At the DFT-r2SCAN level, Ta2NbN5 (C2/m) shows a ΔE<sub>f</sub> of -1.1 eV/atom.
At the DFT-r2SCAN level, monoclinic MoTa<sub>2</sub>S<sub>6</sub> (#8) shows a ΔE<sub>f</sub> of -1.1 eV/atom.
According to r²SCAN+rVV10, Cs2TeI2Cl4 (P-1) has a ΔE<sub>f</sub> of -1.3 eV/atom.
According to DFT-PBEsol, monoclinic Ti<sub>3</sub>LaBaRbO<sub>9</sub> (#8) has a ΔE<sub>f</sub> of -3.1 eV/atom.
At the r²SCAN+rVV10 level, cubic InLuRb<sub>2</sub>F<sub>6</sub> (#225) shows a ΔE<sub>f</sub> of -3.3 eV/atom.
According to DFT (LDA), tetragonal Ti<sub>2</sub>K<sub>12</sub>SiS<sub>12</sub> (#114) has a ΔE<sub>f</sub> of -1.3 eV/atom.
According to DFT-r2SCAN, S-phase Al<sub>2</sub>CuMg has a ΔE<sub>f</sub> of -0.2 eV/atom. In experiments on Al2CuMg (Cmcm), the formation enthalpy is -63.22 kJ/mol, or -0.1638 eV/atom.
According to DFT-r2SCAN, orthorhombic OsScB<sub>2</sub> (#62) has a ΔE<sub>f</sub> of -0.7 eV/atom.
At the r²SCAN+rVV10 level, tetragonal BeNaP (#129) shows a ΔE<sub>f</sub> of -0.6 eV/atom.
According to r²SCAN+rVV10, orthorhombic Zn<sub>2</sub>PCl (#26) has a ΔE<sub>f</sub> of -0.7 eV/atom.
At the r²SCAN+rVV10 level, NaGaBr4 (I41/a) shows a ΔE<sub>f</sub> of -1.2 eV/atom.
According to r²SCAN+rVV10, CeMg2Si2-type Pd<sub>2</sub>BaAs<sub>2</sub> has a ΔE<sub>f</sub> of -0.9 eV/atom.
At the r²SCAN+rVV10 level, orthorhombic sodium trifluoroberyllate (#20) shows a ΔE<sub>f</sub> of -3.3 eV/atom.
According to DFT-PBEsol, monoclinic bismuth orthophosphate (#5) has a ΔE<sub>f</sub> of -2.0 eV/atom. In experiments on BiPO4 (monoclinic, P21/c), the formation enthalpy is -2.026 eV/atom.
At the DFT-PBEsol level, orthorhombic ordered Ba<sub>0.25</sub>Sr<sub>0.75</sub>Cu<sub>2</sub>O<sub>4</sub> (#65) shows a ΔE<sub>f</sub> of -1.3 eV/atom.
At the DFT-r2SCAN level, monoclinic Hf<sub>2</sub>BaS<sub>4</sub> (#10) shows a ΔE<sub>f</sub> of -1.9 eV/atom.